[GGA-PBEsol] marcasite ruthenium diphosphide: shear modulus (VRH average) = 147.6 GPa, Hill Young's modulus E_H = 358.1 GPa, Hill-averaged Poisson ratio = 0.213, polycrystalline longitudinal elastic wave velocity v_l = 8.005 km s⁻¹, transverse elastic wave velocity in the polycrystal = 4.834 km s⁻¹
[SevenNet-l3i5 (machine-learned potential)] B3FeNi3 [Cc, No. 9], biaxially strained by -1.6% in the (001) plane: volume per atom = 8.5 Å^3/atom
[BLYP] BaPd2PAs [P4mm]: volume per atom = 23.7 Å^3/atom
[AM05] cubic perovskite NbO3Sr [Pm-3m, No. 221]: volume per atom = 13.0 Å^3/atom [experiment: NbO3Sr (Pnma): volume 13.07 Å³/atom (diffraction)]
[PET-OMAD-S (machine-learned potential)] zinc blende Sn0.5Ge0.5, (001)-plane biaxial strain: +3%, cell clamped out of plane: strain energy per atom = 16.09 meV/atom, average in-plane stress (tensile positive) = 2.876 GPa
[GGA-PBEsol] alpha-tin [Fd-3m, No. 227], -0.8% axial strain in the [001] direction: density ρ = 5.697 g/cc, mean distance to the closest neighbouring atom = 2.822 angstrom, minimum distance from Sn to its nearest neighbors = 2.822 angstrom, longest Sn–neighbour distance in the first coordination sphere = 2.822 angstrom, mean transverse strain ε_trans = 0.276 % [experiment: unstrained Sn (diamond, Fd-3m): density 5.765 g/cm³ (293 K)]
[PBE+D3(BJ)] As2OTe2 [P4/nmm, No. 129], under an applied pressure of 6 GPa: ΔV/V_0 = -7.878 %
[optB88-vdW] CrMo3N4 [P-6m2, No. 187], biaxially strained by -1.6% in the (0001) plane: calculated band gap E_g = 0.00 eV
[GGA-PBEsol] rock salt niobium carbide [Fm-3m, No. 225], biaxially strained by -3% in the (111) plane: lattice parameter a = 4.395 angstrom, density ρ = 8.223 g/cc, mean distance to the closest neighbouring atom = 2.198 angstrom, minimum distance from C to its nearest neighbors = 2.198 angstrom, longest C–neighbour distance in the first coordination sphere = 2.198 angstrom, strain along the (111) plane normal = 2.331 % [experiment: unstrained NbC (NaCl type, Fm-3m): a = 4.48 Å; unstrained NbC (face-centred cubic, Fm-3m): density 7.82 g/cm³]
[r²SCAN+rVV10+SOC] SnZnS2 [P-6m2]: formation energy per atom = -0.57 eV per atom
[r2SCAN meta-GGA] stannite Cu2GeTe4Zn, biaxially strained by +1% in the (001) plane: strain along the (001) plane normal = -1.145 %
[r2SCAN meta-GGA] IrMgO6Sr2 [Fm-3m, No. 225], biaxially strained by -3.6% in the (001) plane (remark: not the ground state): average DOS within approximately ±0.2 eV of the Fermi level = 0.116 states/eV per atom, spin polarisation near the Fermi level = -5.42 %, largest single-site spin moment (m_max) = 1.091 μ_B
[r2SCAN meta-GGA] AlGa2InP4 [Cm, No. 8]: volume per atom = 21.6 Å^3/atom
[HSE06 hybrid DFT] Cs2MoNaF6 [Fm-3m]: largest single-site spin moment (m_max) = 1.769 μ_B
[r2SCAN meta-GGA] B4NP3 [P-43m, No. 215]: formation energy per atom = -0.34 eV per atom
[GFN1-xTB (tight binding)] Al8As10GaIn [Cm, No. 8]: volume per atom = 22.3 Å^3/atom
[PBE+rVV10L] Al4Ir3 [C2/m, No. 12], constrained to the Ni3Al4 lattice (remark: doubtful: a control may not isolate what it is meant to, or may not be quite as described): electronic density of states at the Fermi level N(E_F) = 0.389 states/eV per atom
[MACE-MPA-0 (machine-learned potential)] LiO3Sn [P4mm, No. 99]: formation energy per atom = -1.43 eV per atom
[GGA-PBE] low quartz (silica): m_e* = 0.51 m₀ [experiment: SiO2 (amorphous): electron mass 0.5 m_e (film, tunnelling effective mass, thermally grown thin oxide, Fowler-Nordheim tunnelling)]
[GGA-PBEsol] TaNbAsP [Imm2], -3.6% biaxial strain in the (010) plane: average DOS within approximately ±0.2 eV of the Fermi level = 0.153 states/eV per atom, Fermi velocity averaged over the Fermi surface = 3.814 10⁵ m/s, strain energy per atom = 39.15 meV/atom, average in-plane stress (tensile positive) = -10.80 GPa
[WC] NiZnTi2O6 [R3]: calculated band gap E_g = 1.20 eV
[GGA-PBEsol] perovskite lanthanum yttrium oxide (remark: doubtful): directionally averaged hole effective mass (harmonic mean) = 2.035 m₀
[r2SCAN meta-GGA] Mn3Na2O8Sb [P31c, No. 159]: largest single-site spin moment (m_max) = 3.770 μ_B
[r2SCAN meta-GGA] tantalum dioxyfluoride (TaO2F) [P4/mmm, No. 123]: lattice parameter a = 3.861 angstrom, c-axis lattice parameter = 4.071 angstrom, density ρ = 6.346 g/cc, mean distance to the closest neighbouring atom = 1.957 angstrom